Simulation summary

With HSE06, we obtain for orthorhombic LuSi in Cmcm an E_form of -0.83 eV per atom. Calculations on monoclinic W2YbKO8 with BLYP yield an E_form of -2.55 eV per atom. With B3LYP, we obtain for rhombohedral K3B6O10Br in R3m (on the r2SCAN structure) a calculated smallest direct gap of 6.94 eV. With HSEsol, we obtain for monoclinic Sm2O3 in C2/m (remark: 4f levels left out) a calculated smallest direct gap of 5.36 eV. In experiments on Sm2O3 (B-form, C2/m), the optical gap is 5.04 eV (film, 298 K, UV absorption edge). With BLYP, we obtain for frohbergite (FeTe2) a spin moment at the Fe site of 0.00 Bohr magnetons. With rev-vdW-DF2, we obtain for rhombohedral Bi2Te3 in R-3m a G (polycrystalline average) of 18.3 GPa, a Young's modulus of a randomly oriented polycrystal of 45.2 GPa, a Poisson's ratio (polycrystalline average) of 0.237, a stiffness matrix element C11 of 65.1 GPa, a stiffness matrix element C12 of 16.5 GPa and a stiffness matrix element C13 of 18.8 GPa. Measurements on it find a shear modulus of 18 GPa (polycrystal, 300 K, resonant ultrasound), a Young's modulus of 47 GPa (polycrystal, 300 K, resonant ultrasound), a C11 of 68.47 GPa (single crystal, 300 K), a C12 of 21.8 GPa (280 K, ultrasound) and a C13 of 27.04 GPa (single crystal, 300 K). Calculations on GaCl3 in C2/m with PET-MAD (a learned potential that was trained on r²SCAN), at its own relaxed structure and not DFT's yield an E_form of -1.31 eV per atom. In experiments on it, the formation enthalpy is -525 kJ/mol (298 K, thermochemical tables). With revPBE, we obtain for orthorhombic SnSr2S3F2 in Pnma a unit-cell edge length a of 6.090 Å, a b-axis length of 19.303 Å and a lattice parameter c of 6.142 Å. When SnSr2S3F2 (Pnma) is measured, a = 5.936, b = 18.842, c = 5.949 Å (diffraction, on the paper's own axes). Calculations on hexagonal Os2La in P63/mmc with B3LYP yield a unit-cell edge length a of 5.364 Å and a lattice parameter c of 9.576 Å. In experiments on it, a = 5.419, c = 9.083 Å (MgZn2 type (C14)). Calculations on Ti3GeC2 MAX phase with B3LYP yield a G (polycrystalline average) of 124 GPa, a Young's modulus of a randomly oriented polycrystal of 300 GPa, a Poisson's ratio (polycrystalline average) of 0.213, a stiffness matrix element C11 of 352 GPa, a stiffness matrix element C12 of 107 GPa and a stiffness matrix element C13 of 83.6 GPa. In experiments on it, the shear modulus is 142 GPa (300 K, ultrasonic pulse echo), the Young's modulus is 340 GPa and the Poisson's ratio is 0.19 (300 K, ultrasonic pulse echo). With B3LYP, we obtain for fluorite CdF2 in Fm-3m (remark: of the electrons alone, at long wavelengths) a RI of 1.59 and a birefringence magnitude of 0.000. In experiments on it, the refractive index is 1.56 (at 589 nm, 298 K). With vdW-DF2, we obtain for hcp Y in P63/mmc a bulk elastic modulus of 42 GPa. Experiment gives it a bulk modulus of 41.2 GPa (CRC Handbook value).